According to PBE, B2 AuZn (Pm-3m, cubic) has a density of states within about 0.4 eV of the Fermi level of 0.241 states/eV per atom.
According to PBEsol, NbWV<sub>2</sub>O<sub>8</sub> (Cmm2, orthorhombic) (+1.2% biaxial strain in the (100) plane) has a density of states within about 0.4 eV of the Fermi level of 0.426 states/eV per atom, a spin polarisation near the Fermi level of 14.43 %, a largest spin moment on one atom of 1.527 μB, an energy relative to the unstrained cell of 4.322 meV/atom and a mean in-plane stress, positive in tension of 5.809 GPa.
At the PBE level, FeVO<sub>4</sub> (F222, orthorhombic) shows a density of states within about 0.4 eV of the Fermi level of 0.254 states/eV per atom and a largest spin moment on one atom of 3.267 μB. Experimentally, FeVO4 (P-1) has an ordered moment of 4.51 μB (for Fe, the largest of three sites, along the ellipse's major axis, at 2 K, by neutron diffraction).
According to rVV10, Ge<sub>2</sub>SbInTe<sub>5</sub> (P3m1, trigonal) (+2.4% biaxial strain in the (0001) plane) has a density of states within about 0.4 eV of the Fermi level of 0.287 states/eV per atom, an energy relative to the unstrained cell of 6.398 meV/atom and a mean in-plane stress, positive in tension of 1.371 GPa.
According to PBEsol, Hf6CoNi3Si6 (Cm) (+0.75% biaxial strain in the (001) plane) has a density of states within about 0.4 eV of the Fermi level of 0.528 states/eV per atom, an energy relative to the unstrained cell of 1.690 meV/atom and a mean in-plane stress, positive in tension of 2.574 GPa.
According to LAK, HfVO<sub>4</sub> (P2<sub>1</sub>/c, monoclinic) (remark: doubtful) has a density of states within about 0.4 eV of the Fermi level of 0.188 states/eV per atom and a spin polarisation near the Fermi level of 99.85 %.
At the LDA+U level, SrLaCuO<sub>4</sub> (Cmmm, orthorhombic) (-2.4% biaxial strain in the (001) plane) shows a density of states within about 0.4 eV of the Fermi level of 0.256 states/eV per atom.
At the PBE+D3(BJ) level, NbW<sub>2</sub>MoS<sub>8</sub> (Pmm2, orthorhombic) (-2% biaxial strain in the (010) plane) (remark: doubtful) shows a density of states within about 0.4 eV of the Fermi level of 0.238 states/eV per atom.
According to rev-vdW-DF2, WZrSe<sub>2</sub>Te<sub>2</sub> (P3m1, trigonal) has a density of states within about 0.4 eV of the Fermi level of 0.459 states/eV per atom.
At the PBE level, ordered Ta<sub>0.5</sub>Nb<sub>2.5</sub>CN<sub>2</sub> (C2/m, monoclinic) (+1.6% biaxial strain in the (010) plane, other dimensions held) shows a density of states within about 0.4 eV of the Fermi level of 0.391 states/eV per atom, an energy relative to the unstrained cell of 11.41 meV/atom and a mean in-plane stress, positive in tension of 10.23 GPa.
At the PBE level, Au<sub>3</sub>In<sub>5</sub>Sn<sub>3</sub>Sb (Amm2, orthorhombic) shows a density of states within about 0.4 eV of the Fermi level of 0.421 states/eV per atom.
According to LAK, Ti<sub>5</sub>Pt<sub>3</sub>Si<sub>8</sub> (Pm, monoclinic) has a density of states within about 0.4 eV of the Fermi level of 0.465 states/eV per atom.
At the r2SCAN level, NaVO2 (C2/m) shows a density of states within about 0.4 eV of the Fermi level of 0.399 states/eV per atom and a largest spin moment on one atom of 1.722 μB. In the lab, NaVO2 (C2/m) shows an ordered moment of 0.98 μB (powder, for V).
According to PBE, Hf3TaTi4Si8 (Pm) (remark: doubtful: the average over energy may be far from the value at the Fermi level itself, and can even change the other way) has a density of states within about 0.4 eV of the Fermi level of 0.369 states/eV per atom.
According to vdW-DF2, ZrAs<sub>2</sub> (Pnma, orthorhombic) (+2.25% shear strain between [100] and [010]) has a density of states within about 0.4 eV of the Fermi level of 0.211 states/eV per atom, an energy relative to the unstrained cell of 2.359 meV/atom and a shear stress of 1.516 GPa.
According to PBEsol, ordered Hf<sub>0.5</sub>Zr<sub>0.5</sub>Sn<sub>0.5</sub>Si<sub>0.5</sub>S<sub>4</sub> (Pmmm, orthorhombic) has a density of states within about 0.4 eV of the Fermi level of 0.129 states/eV per atom.
At the PBEsol level, klockmannite CuSe (-1.2% biaxial strain in the (0001) plane) shows a density of states within about 0.4 eV of the Fermi level of 0.290 states/eV per atom.
According to PBE, Nb<sub>3</sub>MoO<sub>8</sub> (C222, orthorhombic) has a density of states within about 0.4 eV of the Fermi level of 0.171 states/eV per atom.
At the PBE level, CuRh<sub>2</sub>O<sub>4</sub> (Fd-3m, cubic) (+1.5% uniaxial strain along [110]) (remark: doubtful) shows a density of states within about 0.4 eV of the Fermi level of 0.638 states/eV per atom and a spin polarisation near the Fermi level of -29.59 %.
At the r2SCAN level, NbSiC<sub>2</sub> (P3m1, trigonal) (-2.4% uniaxial strain along [0001]) shows a density of states within about 0.4 eV of the Fermi level of 0.201 states/eV per atom, an energy relative to the unstrained cell of 8.916 meV/atom and a uniaxial stress, positive in tension of -9.287 GPa.
According to PBEsol, Cd<sub>3</sub>S<sub>2</sub>Se (P2/m, monoclinic) (-2.4% biaxial strain in the (001) plane) has a density of states within about 0.4 eV of the Fermi level of 0.112 states/eV per atom, an energy relative to the unstrained cell of 9.544 meV/atom and a mean in-plane stress, positive in tension of -3.185 GPa.
At the PBE+D2 level, Co<sub>2</sub>OS (P-4m2, tetragonal) (spins ferromagnetic) shows a density of states within about 0.4 eV of the Fermi level of 1.059 states/eV per atom, a spin polarisation near the Fermi level of -64.42 % and a largest spin moment on one atom of 0.843 μB.
According to PBE, La<sub>4</sub>Sb<sub>3</sub> (I-43d, cubic) (-1.6% uniaxial strain along [111]) has a density of states within about 0.4 eV of the Fermi level of 0.951 states/eV per atom, an energy relative to the unstrained cell of 1.564 meV/atom and a uniaxial stress, positive in tension of -0.963 GPa.
According to PBE, ordered WNbSe<sub>3.5</sub>Te<sub>0.5</sub> (Pm, monoclinic) (+1.5% biaxial strain in the (001) plane) has a density of states within about 0.4 eV of the Fermi level of 0.453 states/eV per atom.